DFT results

rhombohedral Mg1 Ni1 O6 Pr2 (space group #148) was studied in r2SCAN, where its average volume per atom equals 11 Å³/atom.

orthorhombic Ge1 Zr1 (space group #63) was studied in r2SCAN, where its average volume per atom equals 19 Å³/atom.

As measured, Ba1 Ge1 Hg1 Se4 (Ama2) has a volume of 29.65 Å³/atom (153 K, diffraction). Within r²SCAN+rVV10, orthorhombic Ba1 Ge1 Hg1 Se4 (space group #40) is found to have an average volume per atom of 30 Å³/atom.

Within r2SCAN, orthorhombic As1 Ga1 S1 Zn1 (space group #25) is found to have an average volume per atom of 21 Å³/atom.

Within r²SCAN+rVV10, orthorhombic Sb1 Se1 (space group #57) is found to have an average volume per atom of 29 Å³/atom.

Measurements on Au3 Cs1 S2 (P-3m1) find a volume of 28.11 Å³/atom (diffraction). Within r2SCAN, trigonal Au3 Cs1 S2 (space group #164) is found to have an average volume per atom of 30 Å³/atom.

Within r²SCAN+D4, rhombohedral S2 Te1 (space group #166) is found to have an average volume per atom of 25 Å³/atom.

monoclinic O17 Sc4 Si5 Sr1 (space group #11) was studied in r²SCAN0, where its average volume per atom equals 12 Å³/atom.

Within r2SCAN, tetragonal Al10 As9 Si21 (space group #115) is found to have an average volume per atom of 21 Å³/atom.

In6Ga4Te25 (space group P4/m) was studied in r²SCAN+rVV10, where its average volume per atom equals 33 Å³/atom.

Cs2CeO3 (space group Cmc21) was studied in r2SCAN, where its average volume per atom equals 24 Å³/atom.

Within r2SCAN, hexagonal Os6 Ru1 W1 (space group #187) is found to have an average volume per atom of 14 Å³/atom.

Pt3Al (space group P4/mbm) was studied in r2SCAN, where its average volume per atom equals 15 Å³/atom.

Within r²SCANh, triclinic F7 O1 P1 (space group #1) is found to have an average volume per atom of 15 Å³/atom.

orthorhombic C2 Hf1 Nb2 (space group #71) was studied in r2SCAN, where its average volume per atom equals 14 Å³/atom.

Experiment gives SiC (R3m) a volume of 10.34 Å³/atom (diffraction). SiC (space group R-3m) was studied in r2SCAN, where its average volume per atom equals 10 Å³/atom.

Within r²SCAN+U, tetragonal Cl1 F1 O2 V2 (space group #87) is found to have an average volume per atom of 14 Å³/atom.

monoclinic C12 Ge1 Si11 (space group #6) was studied in r2SCAN, where its average volume per atom equals 10 Å³/atom.

tetragonal Ca3 Ge1 Mg6 Si3 Sn1 (space group #99) was studied in r2SCAN, where its average volume per atom equals 23 Å³/atom.

Within r2SCAN, monoclinic Ba2 Mg1 O3 (space group #15) is found to have an average volume per atom of 18 Å³/atom.

cubic Ba4 Bi4 Hf1 (space group #218) was studied in r²SCAN+rVV10, where its average volume per atom equals 43 Å³/atom.

Cu2MgTe2 (space group R-3m) was studied in HSE06+D3, where its average volume per atom equals 21 Å³/atom.

Within r²SCAN+rVV10, hexagonal Cs3 Mo1 Nb3 Te8 (space group #194) is found to have an average volume per atom of 31 Å³/atom.

La3AgIn2Se8 (space group Pmc21) was studied in r2SCAN, where its average volume per atom equals 26 Å³/atom.

tetragonal Ca1 O8 Th1 V2 (space group #119) was studied in r²SCAN+U, where its average volume per atom equals 14 Å³/atom.

monoclinic Cr1 Li1 O4 Pd1 (space group #10) was studied in r²SCAN+U, where its average volume per atom equals 11 Å³/atom.

Within r²SCAN+rVV10, rhombohedral Ag2 Ge1 Mg1 Te4 (space group #166) is found to have an average volume per atom of 25 Å³/atom.

Within r2SCAN, triclinic Cr3 Hf4 Na2 O24 Si3 (space group #2) is found to have an average volume per atom of 16 Å³/atom.

Within r2SCAN, monoclinic As6 Ba3 Fe4 Li2 (space group #12) is found to have an average volume per atom of 22 Å³/atom.

Experiment gives Si2 Ta1 (P6422) a volume of 14.47 Å³/atom (diffraction). tetragonal Si2 Ta1 (space group #139) was studied in r2SCAN, where its average volume per atom equals 14 Å³/atom.

Experiment gives ScAuSn (F-43m) a volume of 22.04 Å³/atom (diffraction). half-Heusler ScAuSn was studied in r2SCAN, where its average volume per atom equals 22 Å³/atom.

rhombohedral In2 Nb1 O6 Ta1 (space group #146) was studied in HSE06, where its average volume per atom equals 19 Å³/atom.